Calculated properties

Task: estimate the r²SCAN result for orthorhombic Hf2TaIr5 in Pbam, No. 55.
Answer: atomic volume 16 A^3/atom

Q: What does r²SCAN give for monoclinic Y2Cr2CSi2 in C2/m, No. 12?
A: The atomic volume is 16 A^3/atom.

Q: What does HSE06 give for trigonal AlIn2Si3C3N3 in P31m, No. 157?
A: The atomic volume is 12 A^3/atom.

Q: What does Stillinger-Weber (force field) give for Cd8SeTe7 in Pmm2?
A: The atomic volume is 33 A^3/atom.

Q: What does r²SCAN give for tetragonal Ir3Co in I4/mmm, No. 139?
A: The atomic volume is 14 A^3/atom.

Q: What does PET-OMAD-S (machine-learned potential) give for wurtzite-stannite Cu2ZnGeS4 in Pmn21?
A: The atomic volume is 18 A^3/atom.

Task: estimate the EAM (force field) result for rhombohedral Ta5Ni8 in R-3m, No. 166.
Answer: atomic volume 13 A^3/atom

Task: estimate the SevenNet-l3i5 (machine-learned potential) result for rhombohedral InAsSnS in R3m, No. 160.
Answer: atomic volume 28 A^3/atom

Q: What does PBEsol give for tetragonal Au4Al in I4/m, No. 87?
A: The atomic volume is 17 A^3/atom.
Experimentally, Au4Al (P213) has a volume of 16.59 Å³/atom (diffraction).

Q: What does LDA give for cubic Ti6TlSnC2 in Fm-3m, No. 225?
A: The atomic volume is 14 A^3/atom.

Q: What does r²SCAN give for trigonal SrBeAsH in P3m1, No. 156?
A: The atomic volume is 16 A^3/atom.

Q: What does HSE06 give for monoclinic Mg3ZnCd2S3Se3 in Cm, No. 8?
A: The atomic volume is 25 A^3/atom.

Q: What does SevenNet-l3i5 (machine-learned potential) give for tetragonal Ba2FeO2F2 in I4/mmm, No. 139?
A: The atomic volume is 17 A^3/atom.

Q: What does PBEsol give for tetragonal Pu2SOF2 in P-4m2, No. 115?
A: The atomic volume is 17 A^3/atom.

Q: What does rev-vdW-DF2 give for GaS in C2/m?
A: The atomic volume is 22 A^3/atom.
In experiments on GaS (P63/mmc), the volume is 21.57 Å³/atom (diffraction).

Task: estimate the r²SCAN result for monoclinic copper germanium sulphide.
Answer: atomic volume 18 A^3/atom

Q: What does PET-OMAD-S (machine-learned potential) give for monoclinic Ta6Nb5 in C2/m, No. 12?
A: The atomic volume is 18 A^3/atom.

Task: estimate the r²SCAN result for cubic aluminium in P4132, No. 213.
Answer: atomic volume 16 A^3/atom
When Al (Fm-3m) is measured, the volume is 16.60 Å³/atom (diffraction).

Q: What does PBEsol give for Pd2Cu2InSn in I4mm?
A: The atomic volume is 16 A^3/atom.

Q: What does HSE06 give for MgPdO3 in R-3?
A: The atomic volume is 10 A^3/atom.

Task: estimate the r²SCAN result for triclinic CdHg4SeS4 in P1, No. 1.
Answer: atomic volume 27 A^3/atom

Q: What does PBEsol give for TaTe4 in P4/mcc?
A: The atomic volume is 29 A^3/atom.
Experimentally, TaTe4 (P4cc) has a volume of 28.89 Å³/atom (diffraction).

Task: estimate the PET-OMAD-S (machine-learned potential) result for trigonal CsRbZn2P2 in P-3m1, No. 164.
Answer: atomic volume 26 A^3/atom

Task: estimate the r²SCAN result for monoclinic Ga2GeO5 in C2/c, No. 15.
Answer: atomic volume 11 A^3/atom